Computed values

We ran PBEsol on a 2D sheet of ordered Sn0.5Ge0.5SSe (remark: doubtful) and found that its EA is 5.4 eV. We ran LDA on a 2D sheet of CoCl2 (biaxial in-plane strain ε = +3.6%) and found that its largest single-site spin moment (m_max) is 2.412 μB, its energy relative to the unstrained structure is 15.74 meV/atom and its average in-plane stress (tensile positive) is 1.877 N/m. When gamma-Bi2Sn2O7 ((001)-plane biaxial strain: +3%) is calculated with PBEsol, the mean atomic volume is 14 Å³ per atom. We ran r2SCAN+D3(BJ) on GaAl2B3N6 (Cm, No. 8) (remark: doubtful: it includes the strain energy of another functional's geometry) and found that its E_f is -0.9 eV per atom. When L12 Ni3Fe (Pm-3m) is calculated with rev-vdW-DF2, the mean atomic volume is 11 Å³ per atom. Experiment gives Ni3Fe (Pm-3m) a volume of 11.14 Å³/atom (diffraction). When LiBiZr2O6 (C2/m) is calculated with PBEsol, the a-axis length is 17.11 angstrom, the b-axis length is 3.702 angstrom, the length of lattice vector c is 11.27 angstrom, the mass density is 5.824 g/cm3, the mean nearest-neighbour distance is 2.004 angstrom and the cell angle beta (conventional cell) is 127.8 degrees. We ran r2SCAN on chalcopyrite MgSiN2 and found that its mean atomic volume is 11 Å³ per atom. When Hf2Ti2C3N (R3m) (at 6 GPa) is calculated with optB88-vdW, the mean atomic volume is 11 Å³ per atom.